formula; space group; case; method; result; experimental value
PdP4F12(100); I-43m, cubic; -; r2SCAN+rVV10; surface energy γ 0.12 J m⁻²; -
Mn6AuAs7O24; P21/m, monoclinic; -; r2SCAN+U; "shear elastic modulus 29 GPa; Young's modulus 76 GPa"; -
antiperovskite Sc3AlC(210); -; -; r2SCAN+rVV10; surface energy γ 2.13 J m⁻²; -
Fe2P5O16; P2/c, monoclinic; -; r2SCAN, for its lowest face; "surface energy γ 0.49 J m⁻²; work function 8.38 eV"; -
Ag2SiS3; P21/c, monoclinic; -; DD-RSH-CAM with spin-orbit coupling; calculated band-gap energy 3.10 eV; -
Hf4ZnGa11; P4mm; (112) surface; DFT-r2SCAN; surface energy γ 1.36 J m⁻²; -
Al2CTe; I-42d, tetragonal; -; G0W0 with spin-orbit coupling; calculated band-gap energy 1.60 eV; -
TbNi4Cu; Cmmm; -; DFT-r2SCAN; heat of formation -0.28 eV atom⁻¹; -
Cs2NiO2; I4/mmm, tetragonal; -; r2SCAN+U+rVV10; "D_calc 4.65 g cm⁻³; energy relative to competing phases -6 meV/atom"; -
Dy3CuSnSe7; P63; -; r2SCAN+rVV10; heat of formation -1.50 eV atom⁻¹; -
SrTeO4; Pbcn, orthorhombic; -; DFT-HSE06; volume per atom 15.4 A^3/atom; volume = 15.40 Å³/atom (295 K, diffraction)
PdSbO4; P21/c, monoclinic; -; DFT-r2SCAN; net magnetization 0.00 μB per atom; -